At the DFT-LDA level, the (010) surface of Mn2V2O7 (space group C2/m) (8.5 Å film) shows a VBM depth below vacuum of 4.98 eV. In the lab, Mn2V2O7 (phase not stated) shows an ionisation energy of 5.5 eV (film, UPS).
At the HSE06 hybrid DFT level, a 2D form of rhombohedral BN (layer count 1) shows a VBM depth below vacuum of 6.63 eV.
According to DFT (PBEsol), LiBO2(010) surface (space group P2_1/c, No. 14) (d_slab = 4.4 Å) (remark: doubtful: the cell's symmetry or starting geometry may have kept it from a lower structure) has a VBM depth below vacuum of 7.47 eV.
At the r2SCAN+rVV10 level, a sheet of α-GeSe (space group Pnma) (4 layers) shows a VBM depth below vacuum of 4.73 eV. Measurements on GeSe (orthorhombic (GeS-type, Pnma)) find an ionisation energy of 5.47 eV (photoemission).
According to r2SCAN meta-GGA, the (001) face of erlichmanite (OsS2) (d_slab = 11.2 Å) has a VBM depth below vacuum of 5.07 eV.
At the DFT-LDA level, AlBN2(11-20) surface (space group P3m1, No. 156) (d_slab = 4.3 Å) shows a VBM depth below vacuum of 5.23 eV.
According to PBEsol+D3, Mg5Se2Te3(100) surface (space group C2/m, No. 12) (d_slab = 13.7 Å) has a VBM depth below vacuum of 5.21 eV.
According to HSE06 hybrid DFT, B1 KH(001) surface (d_slab = 16.8 Å) has a VBM depth below vacuum of 4.58 eV.
According to DFT (PBEsol), a slab model of the (110) surface of InAs (t ≈ 9 Å, outermost As atoms replaced with N) has a VBM depth below vacuum of 4.87 eV.
At the HSE06@PBE level, a sheet of ε-InSe (space group P-6m2) (3 layers) shows a VBM depth below vacuum of 5.81 eV.
According to PBE0@PBE, SiGe(010) surface (space group Ama2, No. 40) (11.1 Å film with H-terminated surfaces) has a VBM depth below vacuum of 5.46 eV.
At the HSE06@PBE level, rock-salt RbCl(001) surface (space group Fm-3m, No. 225) (d_slab = 13.1 Å) shows a VBM depth below vacuum of 7.06 eV.
At the DFT-LDA level, a 2D form of MoSTe (space group R3m, No. 160) (layer count 1) (remark: doubtful) shows a VBM depth below vacuum of 6.16 eV.
According to rVV10, a 2D form of WSeTe (space group P-3m1, No. 164) (layer count 1) (remark: doubtful) has a VBM depth below vacuum of 5.39 eV.
According to DFT (PBE), MgCd2Zn3O6(100) surface (space group C2, No. 5) (d_slab = 15.2 Å) has a VBM depth below vacuum of 5.72 eV.
At the RPBE level, Mg3ZnO4(010) surface (space group C2/m, No. 12) (d_slab = 6.0 Å) shows a VBM depth below vacuum of 4.59 eV.
According to MS2, chalcopyrite CuGaSe2(110) surface (space group I-42d, No. 122) (d_slab = 7.9 Å) has a VBM depth below vacuum of 5.22 eV.
According to DFT (PBE), a sheet of W4SeS7 (remark: doubtful) has a VBM depth below vacuum of 5.59 eV.
According to DFT (PBE), Cd5S3SeTe(11-20) surface (space group R3m, No. 160) (d_slab = 8.5 Å) has a VBM depth below vacuum of 5.53 eV.
According to HSE06@PBE, a 2D form of 4H-CdI2 (space group P6_3mc, No. 186) (3-layer slab) has a VBM depth below vacuum of 6.85 eV.
At the r2SCAN meta-GGA level, Cs4PBr(11-20) surface (space group R-3m, No. 166) (d_slab = 6.2 Å) shows a VBM depth below vacuum of 1.65 eV.
At the WC level, the (10-10) surface of wurtzite GaSb (space group P63mc) (14.9 Å film) shows a VBM depth below vacuum of 4.46 eV. Experiment gives GaSb (F-43m) an ionisation energy of 4.8 eV (photoemission threshold).
At the PBE+D3(BJ) level, a sheet of rhombohedral Sb2Te3 (space group R-3m) (1 layer) shows a VBM depth below vacuum of 4.89 eV.
According to DFT (PBEsol), the (11-20) surface of MgZnO2 (space group P3m1) (6.5 Å film) has a VBM depth below vacuum of 5.73 eV.
At the DFT-LDA level, LaYSc2O6(010) surface (space group Cm, No. 8) (d_slab = 6.8 Å) shows a VBM depth below vacuum of 4.73 eV.
At the PBE+D3(BJ) level, a sheet of SnGeSSe3 (space group Cm) (2 layers) (remark: doubtful) shows a VBM depth below vacuum of 5.96 eV.
At the HSE03 level, Se_W^0 in a sheet of WSe2 (supercell size: 36 atoms) shows a VBM depth below vacuum of 4.98 eV.
At the DFT (PBEsol) level, GaInAsSb(11-20) surface (space group P3m1, No. 156) (d_slab = 4.3 Å) shows a VBM depth below vacuum of 5.24 eV.
According to HSE06@PBE, sphalerite ZnSe(110) surface (d_slab = 12.2 Å) has a VBM depth below vacuum of 6.39 eV. In the lab, it shows an ionisation energy of 6.82 eV ((110) face).
At the optB88-vdW level, a sheet of Bi2Te3 (space group R-3m) (2 layers) shows a VBM depth below vacuum of 5.23 eV. When Bi2Te3 (R-3m) is measured, the ionisation energy is 5.3 eV (photoemission threshold).
At the PBE+D3(BJ) level, the (11-20) surface of In2PAs (space group R3m) (8.6 Å film) shows a VBM depth below vacuum of 5.07 eV.
At the HSE06 hybrid DFT level, the (101) surface of β-Cu2HgI4 (space group I-42m) (5.6 Å film) shows a VBM depth below vacuum of 6.25 eV.